Calculated properties

- rock salt MgS (space group Fm-3m), uniaxial strain ∥ [110]: +1.5%: PBEsol calculated E_gap 2.58 eV
- TiTaB2 (space group P4/mmm), keeping the TiTaC2 lattice: RPBE calculated E_gap 0.00 eV
- antifluorite Li2O, under 8 GPa: HSE06 calculated E_gap 6.79 eV; vs experiment: Li2O (Fm-3m) at ambient pressure: band gap = 8.0 eV (single crystal)
- NaZnAs (space group P4/nmm), under biaxial strain of -2.25% in the (001) plane: HSE06@PBE calculated E_gap 1.21 eV
- ordered In0.5Al0.5P (space group P3m1), under biaxial strain of -3% in the (0001) plane: B3LYP calculated E_gap 2.43 eV; vs experiment: In0.5Al0.5P (alloy, F-43m): smallest direct gap = 2.69 eV (film, 5 K)
- WSe2 (space group R3m), keeping the WS2 lattice: HSE06@PBE calculated E_gap 1.05 eV; vs experiment: unstrained WSe2 (layered bulk crystal, P63/mmc): band gap = 1.32 eV (scanning tunnelling spectroscopy)
- TaHfC2 (space group P-3m1), keeping the TaNbC2 lattice: LDA calculated E_gap 0.00 eV
- HgGaO2 (space group P6_3/mmc): r2SCAN calculated E_gap 0.00 eV
- ScTiN2 (space group P4/nmm), 2/2 superlattice: PBEsol calculated E_gap 0.00 eV
- wurtzite BP, under 3 GPa: r2SCAN+rVV10 calculated E_gap 1.06 eV; vs experiment: BP (F-43m) at ambient pressure: band gap = 2.0 eV (300 K)
- B2NP (space group Cm): r2SCAN+rVV10 calculated E_gap 0.00 eV
- zinc blende CdSe (space group F-43m): TPSS calculated E_gap 0.71 eV; vs experiment: band gap = 1.7 eV (zincblende, 300 K)